Computed values

According to TPSS, fluorite-type barium chloride has a Poisson's ratio (Hill average) of 0.315, a longitudinal speed of sound in a polycrystal of 3.639 km/s, a transverse speed of sound in a polycrystal of 1.890 km/s and an elastic Debye temperature of 196.1 K.
At the LDA level, zincblende indium phosphide shows a Poisson's ratio (Hill average) of 0.293, a Vickers hardness (empirical estimate) of 5.118 GPa, a longitudinal speed of sound in a polycrystal of 4.884 km/s, a transverse speed of sound in a polycrystal of 2.641 km/s and an elastic Debye temperature of 300.5 K. When it is measured, the Poisson's ratio is 0.292 (isotropic average of measured elastic constants), the Knoop hardness is 5.4 GPa, the longitudinal speed of sound is 4.99 km/s, the transverse speed of sound is 3.1 km/s (zincblende, 300 K) and the Debye temperature is 321 K (zincblende, 0 K).
At the PBEsol level, cubic lead hafnate (Pm-3m) shows a Poisson's ratio (Hill average) of 0.281, a longitudinal speed of sound in a polycrystal of 5.418 km/s, a transverse speed of sound in a polycrystal of 2.988 km/s and an elastic Debye temperature of 412.8 K.
At the r2SCAN level, GaP (gallium phosphide) (F-43m) (same cell size and shape as GaAs) shows a Poisson's ratio (Hill average) of 0.128, a longitudinal speed of sound in a polycrystal of 5.582 km/s, a transverse speed of sound in a polycrystal of 3.644 km/s and an elastic Debye temperature of 419.7 K. Experimentally, unstrained GaP (F-43m) has a longitudinal speed of sound of 6.32 km/s (298 K) and a transverse speed of sound of 3.75 km/s. Experimentally, unstrained GaP (zincblende, F-43m) has a Poisson's ratio of 0.307 and a Debye temperature of 445 K.
At the LDA level, half-Heusler lithium zinc arsenide shows a Poisson's ratio (Hill average) of 0.211, a longitudinal speed of sound in a polycrystal of 5.096 km/s, a transverse speed of sound in a polycrystal of 3.085 km/s and an elastic Debye temperature of 400.0 K.
According to MS2, rock-salt PbSe (Fm-3m) has a Poisson's ratio (Hill average) of 0.266, a longitudinal speed of sound in a polycrystal of 3.380 km/s, a transverse speed of sound in a polycrystal of 1.909 km/s and an elastic Debye temperature of 206.7 K. Measurements on it find a Poisson's ratio of 0.29 (rock salt, ultrasonic sound velocity), a longitudinal speed of sound of 3.2 km/s (300 K, ultrasonic pulse-echo), a transverse speed of sound of 1750 m/s, or 1.75 km/s (300 K, ultrasonic pulse-echo) and a Debye temperature of 138 K (200 K, calorimetric).
According to r2SCAN, NaCl-type scandium arsenide has a Poisson's ratio (Hill average) of 0.229, a longitudinal speed of sound in a polycrystal of 5.991 km/s, a transverse speed of sound in a polycrystal of 3.553 km/s and an elastic Debye temperature of 427.4 K.
At the LDA level, diamond-cubic Ge (Fd-3m) shows a Poisson's ratio (Hill average) of 0.197, a Vickers hardness (empirical estimate) of 8.358 GPa, a longitudinal speed of sound in a polycrystal of 5.155 km/s, a transverse speed of sound in a polycrystal of 3.166 km/s and an elastic Debye temperature of 372.2 K. Measurements on Ge (Fd-3m) find a Poisson's ratio of 0.278 (diamond cubic, 125 to 375 K), a microindentation hardness of 800 kgf/mm² (single crystal), a longitudinal speed of sound of 5400 m/s (low frequency), a transverse speed of sound of 3.1 km/s (293 K) and a Debye temperature of 370 K (diamond, 0 K).
According to vdW-DF2, RbKMg2F6 (Fm-3m) has a Poisson's ratio (Hill average) of 0.234, a longitudinal speed of sound in a polycrystal of 6.148 km/s, a transverse speed of sound in a polycrystal of 3.622 km/s and an elastic Debye temperature of 494.7 K.
At the AM05 level, cubic perovskite BaNbO3 (Pm-3m) shows a Poisson's ratio (Hill average) of 0.264, a longitudinal speed of sound in a polycrystal of 6.851 km/s, a transverse speed of sound in a polycrystal of 3.879 km/s and an elastic Debye temperature of 537.4 K.
According to r2SCAN, rocksalt hafnium carbide has a Poisson's ratio (Hill average) of 0.189, a longitudinal speed of sound in a polycrystal of 6.389 km/s, a transverse speed of sound in a polycrystal of 3.958 km/s and an elastic Debye temperature of 560.9 K. In experiments on it, the Poisson's ratio is 0.18 (cubic) and the Debye temperature is 552 K (NaCl type, from elastic constants).
According to PBE, A15 Mo3Ge has a Poisson's ratio (Hill average) of 0.285, a longitudinal speed of sound in a polycrystal of 6.338 km/s, a transverse speed of sound in a polycrystal of 3.474 km/s and an elastic Debye temperature of 465.2 K. In the lab, it shows a Debye temperature of 510 K (polycrystal, calorimetric, low-temperature specific heat).